crystal	space group	method	result	experiment
ZrO2	Pnma	r²SCAN	electronic permittivity 4.75; lowest optical vibration at Γ 61 cm⁻¹; highest vibration at Γ, with the longitudinal shift 736 cm⁻¹; mean frequency of the polar vibrations 284 cm⁻¹	ZrO2 (phase not stated): electronic permittivity 4.8 (refractive index squared)
nadorite (PbSbO2Cl)	-	r²SCAN	electronic permittivity 5.19; lowest optical vibration 58 cm⁻¹; highest vibration at Γ, with the longitudinal shift 602 cm⁻¹	-
BeGe2F6	C2, No. 5	r²SCAN	electronic permittivity 2.52	-
scheelite-type scandium vanadate	I41/a, No. 88	r²SCAN	electronic permittivity 5.53; lowest optical vibration at Γ 185 cm⁻¹; highest vibration at Γ, with the longitudinal shift 914 cm⁻¹; mean frequency of the polar vibrations 263 cm⁻¹	-
RbNaSiO3	Aea2	r²SCAN	electronic permittivity 2.33; lowest optical vibration at Γ 38 cm⁻¹; highest vibration at Γ, with the longitudinal shift 1074 cm⁻¹; mean frequency of the polar vibrations 126 cm⁻¹	-
SrMgZn4P4	P-3m1	r²SCAN	electronic permittivity 10.09; lowest optical vibration at Γ 55 cm⁻¹; highest vibration at Γ, with the longitudinal shift 334 cm⁻¹; mean frequency of the polar vibrations 147 cm⁻¹	-
Ra2SrCl6	I4/mmm, No. 139	r²SCAN	electronic permittivity 2.77	-
lithium metaborate	Cmc21, No. 36	r²SCAN	electronic permittivity 2.45; lowest optical vibration 71 cm⁻¹; highest vibration at Γ, with the longitudinal shift 1601 cm⁻¹; polar coupling factor 1/ε∞ − 1/ε0 0.205	-
LuCuTe2	P3m1, No. 156	r²SCAN	electronic permittivity 10.62	-
magnesium thioaluminate	Pnma, No. 62	r²SCAN	electronic permittivity 4.97; lowest optical vibration at Γ 71 cm⁻¹; highest vibration at Γ, with the longitudinal shift 541 cm⁻¹; mean frequency of the polar vibrations 288 cm⁻¹	-
Sn2SeBr2	C2/m, No. 12	r²SCAN	electronic permittivity 7.83	-
Rb3NbO4	Pmn21	r²SCAN	electronic permittivity 2.47; lowest optical vibration at Γ 35 cm⁻¹; highest vibration at Γ, with the longitudinal shift 812 cm⁻¹; mean frequency of the polar vibrations 132 cm⁻¹	-
LiBe2F5	P21	r²SCAN	electronic permittivity 1.79; lowest optical vibration at Γ 46 cm⁻¹; highest vibration at Γ, with the longitudinal shift 991 cm⁻¹; total width of the hyperbolic ranges 290 cm⁻¹; lowest polar vibration 350 cm⁻¹	-
Cs2SrHfO4	Pc, No. 7	r²SCAN	electronic permittivity 2.90; lowest optical vibration at Γ 35 cm⁻¹; highest vibration at Γ, with the longitudinal shift 740 cm⁻¹	-
potassium fluoride	Fm-3m, No. 225	r²SCAN	electronic permittivity 1.94; lowest optical vibration 193 cm⁻¹; highest vibration at Γ, with the longitudinal shift 324 cm⁻¹; polar coupling factor 1/ε∞ − 1/ε0 0.333	electronic permittivity 1.85
Cs2HfS3	Cmcm	r²SCAN	electronic permittivity 4.04	-